| Crystal | Symmetry | System | Method | Result | experimental value |
|---|---|---|---|---|---|
| HfGeO$_{4}$ | Pmn2$_{1}$ | - | PBE | volume per atom 11.2 Å³ per atom | HfGeO4 (I41/a): volume = 10.34 Å³/atom (diffraction) |
| L11 PtCu | R$\bar{3}$m | +2% uniaxial strain parallel to [0001] | LDA (VWN) | electronic DOS in a window of about ±0.2 eV centered on the Fermi energy 0.432 states/eV per atom; average Fermi velocity 7.494 10⁵ m/s | - |